{"compound": "In₄Ga₂Sb₅As", "space_group": "P3m1", "method": "PBEsol+D3", "cell volume per atom [Å³/atom]": 31}
{"compound": "ZnCP₂", "space_group": "C2/m", "method": "DFT (LDA)", "mean density of states in a window of roughly ±0.4 eV centred on EF [states/eV per atom]": 0.380}
{"compound": "RbNa₂As", "space_group": "Fm-3m", "method": "r2SCANh", "cell volume per atom [Å³/atom]": 26}
{"compound": "La3CuSnSe7", "space_group": "P63", "system": "+2.4% biaxial strain in the (0001) plane", "method": "DFT (r2SCAN)", "remark": "without LO-TO splitting", "top zone-centre optical mode [cm^-1]": 266}
{"compound": "CdHgZn₂Se₄", "space_group": "P3m1", "system": "at p = 2 GPa", "method": "AM05", "cell volume per atom [Å³/atom]": 25}
{"compound": "Heusler FeCo2Ge", "space_group": "Fm-3m", "method": "RPA@PBEsol", "remark": "doubtful: it includes the strain energy of another functional's geometry", "formation energy per atom [eV per atom]": -0.2, "measured": "formation enthalpy -46 kJ/mol (give or take 0.022, at 298 K, by direct synthesis calorimetry)"}
{"compound": "LaFeSi₂", "space_group": "C2/m", "method": "r2SCAN+rVV10", "mean density of states in a window of roughly ±0.4 eV centred on EF [states/eV per atom]": 0.726}
{"compound": "KSc₂F₇", "space_group": "Cmmm", "method": "HSE06+BSE", "lowest direct exciton binding energy [eV]": 2.240, "energy of the first bright exciton [eV]": 6.736, "n_BSE(589 nm)": 1.580}
{"compound": "BaGaBO₃F₂", "space_group": "P6₃/m", "method": "DFT (r2SCAN)", "remark": "without LO-TO splitting", "top zone-centre optical mode [cm^-1]": 1282}
{"compound": "Ca₂CuB", "space_group": "R3m", "method": "hybrid DFT (HSE06)", "calculated E_gap [eV]": 0.0}
{"compound": "MgGeN₂", "space_group": "R3m", "method": "hybrid DFT (HSE06)", "me* [m_e]": 0.19}
{"compound": "SrZn₃Al₄", "space_group": "P4/mmm", "method": "DFT (r2SCAN)", "ab-plane electron-phonon resistivity at room temperature [μΩ-cm]": 7.615, "c-axis resistivity due to electron-phonon scattering at room temperature [μΩ-cm]": 27.05, "e-ph coupling constant": 0.288, "electronic mean free path at room temperature [nm]": 16.35}
{"compound": "NiRu", "space_group": "P4/mmm", "system": "in the unit cell of NiPt", "method": "DFT (r2SCAN)", "average nearest-neighbor distance [Å]": 2.621, "Ru-site bond length averaged over the 12 nearest neighbours [Å]": 2.650}
{"compound": "Li3YSc2S3Te3", "space_group": "P31m", "system": "+1.6% biaxial strain in the (10-10) plane", "method": "hybrid DFT (HSE06)", "remark": "without LO-TO splitting", "top zone-centre optical mode [cm^-1]": 357}
{"compound": "Rh₂In₃", "space_group": "P-3m1", "system": "[0001] axis strained by -2.4%, remaining dimensions unchanged", "method": "DFT (r2SCAN)", "remark": "without LO-TO splitting", "top zone-centre optical mode [cm^-1]": 224}
{"compound": "Zr₅C₂N₃", "space_group": "P-6m2", "system": "in the unit cell of Nb₅C₂N₃", "method": "DFT-PBEsol", "mean density of states in a window of roughly ±0.2 eV centred on EF [states/eV per atom]": 0.462}
{"compound": "ordered Ga₀.₂₅Al₀.₇₅N", "space_group": "Pm", "method": "DFT-PBEsol", "length of lattice vector a [Å]": 5.043, "b lattice parameter [Å]": 3.130, "c [Å]": 5.417, "mass density [g/cm^3]": 4.014, "average nearest-neighbor distance [Å]": 1.897, "lattice parameter β (conventional cell) [deg]": 90.03}
{"compound": "Zr₂TiNi", "space_group": "P4mm", "method": "DFT-PBEsol", "cell volume per atom [Å³/atom]": 17}
{"compound": "GaAlB₂AsP₃", "space_group": "Pm", "method": "hybrid DFT (HSE06)", "mass density [g/cm^3]": 3.619, "average nearest-neighbor distance [Å]": 2.083, "length of lattice vector a [Å]": 6.171, "b lattice parameter [Å]": 3.566, "c [Å]": 6.309, "lattice parameter β (conventional cell) [deg]": 109.0}
{"compound": "Hf₃Pt₂SSe₉", "space_group": "P3m1", "system": "[1-100] axis strained by +1%, remaining dimensions unchanged", "method": "rVV10", "remark": "without LO-TO splitting", "top zone-centre optical mode [cm^-1]": 282}
{"compound": "SrCuSi", "space_group": "I4₁md", "method": "PET-MAD-S 1.6 (machine-learned potential)", "lowest ω_opt(Γ) (< 0 if imaginary) [cm^-1]": 101.8}
{"compound": "Ta₃In", "space_group": "P4/mmm", "method": "SOGGA", "mean density of states in a window of roughly ±0.2 eV centred on EF [states/eV per atom]": 0.535, "average vF [10⁵ m/s]": 3.903, "VRH shear modulus G [GPa]": 84.31, "Hill Young's modulus EH [GPa]": 218.0, "c11 [GPa]": 262.5, "c12 [GPa]": 157.3}
{"compound": "LaAgCdSb₂", "space_group": "P3m1", "system": "shear strain of +4.5% between the [11-20] and [1-100] directions", "method": "DFT (r2SCAN)", "calculated minimum direct energy gap [eV]": 0.737}
{"compound": "RbTlPdF₃Br", "space_group": "Pm", "system": "(001) plane strained biaxially by +2%, remaining dimensions unchanged", "method": "DFT (r2SCAN)", "remark": "without LO-TO splitting", "top zone-centre optical mode [cm^-1]": 495}
{"compound": "hexagonal BaBr2", "space_group": "P-62m", "system": "-1.5% uniaxial strain along [1-100]", "method": "GW (G0W0 from r2SCAN)", "calculated E_gap [eV]": 6.1}
{"compound": "BaSc₂As₂", "space_group": "I4/mmm", "method": "PET-MAD-S 1.6 (machine-learned potential)", "lowest ω_opt(Γ) (< 0 if imaginary) [cm^-1]": 55.56}
{"compound": "NbWRu₆Si₄", "space_group": "I4/mmm", "method": "hybrid DFT (HSE06)", "cell volume per atom [Å³/atom]": 13}
{"compound": "VTe₂", "space_group": "P-3m1", "system": "in the unit cell of SnTe₂", "method": "hybrid DFT (HSE06)", "calculated E_gap [eV]": 0.0}
{"compound": "Hf₂MoPd", "space_group": "P4/mmm", "method": "DFT-PBEsol", "lowest ω_opt(Γ) (< 0 if imaginary) [cm^-1]": 82.21}
{"compound": "GaAl₃N₂P₂", "space_group": "P3m1", "system": "+4.5% (0001) biaxial strain", "method": "DFT (r2SCAN)", "remark": "without LO-TO splitting", "top zone-centre optical mode [cm^-1]": 700}
{"compound": "Al₂NP", "space_group": "P-4m2", "system": "-0.8% strain applied along the [100] axis", "method": "DFT (r2SCAN)", "E(ε) − E(0) [meV per atom]": 0.520, "uniaxial stress (tension positive) [GPa]": -1.377}
{"compound": "CsInI₂", "space_group": "C2/c", "method": "DFT (LDA)", "remark": "doubtful: it relaxed to a cell whose proportions differ from the given one's by over 8%", "calculated minimum direct energy gap [eV]": 1.863}